PtPdGe2 (Pmn21, orthorhombic), (0 1 0) surface, 11.4 Å thin film by PBEsol → work function 4.70 eV
TaMoS2Te2 (P-6m2, hexagonal), tungsten-for-molybdenum substitution, 1 in every 4 substituted by r2SCAN → density of states within about 0.4 eV of the Fermi level 0.490 states/eV per atom
Cd4Se2STe (Pmm2, orthorhombic) by r2SCAN → highest zone-centre vibration of the computed cell 262.3 cm⁻¹, energy of mixing from Cd4S3Te and Cd4Se3Te in the Pmm2 structure -0.025 meV/atom
Bi3SbSe3Te3 (Cm, monoclinic), freestanding sheet, 2-layer-thick film by PBE+D3(BJ) (remark: doubtful) → ionization potential 5.08 eV
NaBiSe2 (R3m, rhombohedral), (11-20) surface, 9.8 Å thin film by PBE → ionization potential 5.18 eV
ScGa3In2N6 (Pm, monoclinic) by PBEsol → density 7.242 g/cm³, mean distance to the nearest neighbour 2.114 Å, lattice constant a 5.465 Å, lattice constant b 3.122 Å, lattice constant c 7.630 Å, β of the conventional cell 90.33 °
alpha-quartz SiO2 (P3221, trigonal) by SevenNet-l3i5 (machine-learned potential) → volume 13.4 Å³/atom [experiment: volume 12.58 Å³/atom (298 K, diffraction)]
B2 TiRu, (1 1 0) surface, 6.5 Å thin film by r2SCAN → density of states within about 0.2 eV of the Fermi level 0.658 states/eV per atom
ordered TaAs0.5P0.5 (P-6m2, hexagonal) by PBEsol → volume 16.2 Å³/atom
epsilon-Ag3Sn, (1 0 0) surface, 9.6 Å thin film by PBE+D3 (remark: doubtful: it includes the strain energy of another functional's geometry) → surface energy 1.00 J/m2
Cd2NF (R-3m), (11-20) surface, 5.2 Å film by LDA → density of states within about 0.2 eV of the Fermi level 0.492 states/eV per atom
Al5GaN6 (P31m), (10-10) surface, 9.4 Å film by LDA → electron affinity 3.12 eV
SrPbTi2O6 (P4mm, tetragonal), chlorine-for-oxygen substitution (4-fold site), doped with 16.7% chlorine by HSE06 (remark: doubtful) → theoretical widest gap near the Fermi level 1.573 eV [experiment: Pb0.5Sr0.5TiO3 (alloy): optical gap 3.55 eV (film)]
ordered Ge0.5Si0.5O2 (Cmmm, orthorhombic), (1 0 0) surface, 6.1 Å thin film by rSCAN → theoretical band gap 3.70 eV
HfZrSi2O8 (C2/m) by LDA → theoretical widest gap near the Fermi level 2.481 eV, theoretical gap between filled and empty levels 2.481 eV
Bi2InSbTe6, zirconium-for-bismuth substitution (site 1 of 2) in a sheet, 1 in every 4 substituted by PBEsol (remark: doubtful) → net spin moment of the cell 0.332 μB, largest spin moment on one atom 0.066 μB
ScAlPAs (Pmn21, orthorhombic), neutral interstitial aluminum, 32-site supercell, all Δμ = 0 relative to the elemental phases by PET-OMAD-S (machine-learned potential) → formation energy -0.23 eV
ordered W0.25Mo0.75O3 (Amm2, orthorhombic), freestanding sheet, 1L nanosheet by rev-vdW-DF2 → cleavage energy 0.27 J/m2
ordered Sc0.5Al0.5N (R3m, rhombohedral), (11-20) surface, 11.5 Å thin film by BLYP → electron affinity 2.04 eV
rock-salt NbC (Fm-3m), (001) surface, 13.4 Å film by PBE → density of states within about 0.2 eV of the Fermi level 0.339 states/eV per atom
GeTi2VO8 (Cmm2, orthorhombic), neutral vacant oxygen site (site 3 of 4), 24-atom simulation cell by HSE03 (remark: doubtful) → theoretical widest gap near the Fermi level 1.265 eV
MgCdZn3O5 (Cm) by PBEsol → formation energy -1.62 eV/atom
RbSn2AsBr2 (P-6m2, hexagonal) by SCAN (remark: doubtful) → theoretical widest gap near the Fermi level 0.207 eV
BN (P-6m2, hexagonal) by GW (G0W0 from PBE) → theoretical band gap 6.11 eV [experiment: optical gap 6.04 eV (deep-UV cryogenic micro-photoluminescence of the exciton)]